DFT results

| Crystal | Space group | System | Method | Remark | Result | experiment |
|---|---|---|---|---|---|---|
| Bi4Ti3O12 | I4/mmm | started as I4/mmm | PBE | - | average volume per atom 12.9 Å^3/atom | Bi4Ti3O12 (Fmmm): volume 12.97 Å³/atom (diffraction) |
| GeBr4 | P-43m | +3% biaxial strain in the (001) plane | LDA | doubtful | orientationally averaged effective hole mass (harmonic average) 2.144 m_0 | - |
| Rh3Co7 | P3m1, #156 | - | LDA | - | electronic density of states near the Fermi level (within about 0.2 eV) 1.134 states/eV per atom; spin polarization around the Fermi energy -13.92 %; maximum spin magnetic moment on a single atom 1.685 μ_B | - |
| Si3C2Ge | P3m1, #156 | at 15 GPa | PBEsol | - | average volume per atom 11.9 Å^3/atom | - |
| Eu3Zn6Ge2 | Im-3m | - | PBE+U | - | E_f -0.26 eV per atom | - |
| Zr2TiPtSi4 | Pm, #6 | +1% (001) biaxial strain | SCAN | - | calculated band-gap energy 0.00 eV | - |
| InVSe4 | P2/m, #10 | +3% shear deformation between [001] and [010] | PBE+D3(BJ) | - | calculated band-gap energy 0.00 eV | - |
| Cu | Fm-3m | - | PBE | - | C44 77.41 GPa | C44 75.4 GPa (fcc) |